ZrNbO4 (Pmmn)
functional: DFT-r2SCAN
volume: 10.9 Å³/atom

Pb2SSe (Pmn2_1)
functional: rev-vdW-DF2
volume: 27.9 Å³/atom

Zr2TiTaSi8 (P2)
functional: MACE-MPA-0 (machine-learned potential)
volume: 15.3 Å³/atom

Bi2Se4Sn (Cmme)
functional: PET-MAD-S 1.6 (machine-learned potential)
volume: 29.3 Å³/atom

InN4Sc2Y (I-4m2), (001)-plane biaxial strain: +0.75%
functional: SevenNet-l3i5 (machine-learned potential)
volume: 12.9 Å³/atom

AlLu2O6Sc (R-3), R-3 site ordering, fraction of unlike pairs = 73%
functional: DFT-PBEsol
volume: 11.2 Å³/atom

GaIn2P3 (P3m1)
functional: PET-OMAD-S (machine-learned potential)
volume: 23.6 Å³/atom

alpha-quartz O2Si, (0001)-plane biaxial strain: -1%
functional: WC
volume: 12.8 Å³/atom
experimental value: unstrained O2Si (P3221): volume = 13.03 Å³/atom (diffraction)

MgO2Zn (P3m1), at 10 GPa
functional: DFT-PBE
volume: 11.4 Å³/atom

BaCl6Sr2 (P-6), (0001)-plane biaxial strain: -3%
functional: DFT-r2SCAN
volume: 25.9 Å³/atom

TaWN2 (Pmm2), -1.5% biaxial strain in the (001) plane
functional: MACE-MPA-0 (machine-learned potential)
volume: 10.2 Å³/atom

Na4BrCl3 (Pm-3m), +1.5% biaxial strain in the (001) plane
functional: revPBE+D3(BJ)
volume: 23.5 Å³/atom

HfO5W (I4mm)
functional: LDA+U
volume: 18.8 Å³/atom

AgSbTe2 (R-3m)
functional: DFT-PBEsol
volume: 26.9 Å³/atom
experimental value: AgSbTe2 (P4/mmm): volume = 27.91 Å³/atom (293 K, diffraction)

GeSn (P6_3/mmc)
functional: GFN1-xTB (tight binding)
remark: doubtful: it relaxed to a cell whose proportions differ from the given one's by over 8%
volume: 21.4 Å³/atom

BMn6NZn2 (P4/mmm)
functional: DFT-PBE
volume: 11.7 Å³/atom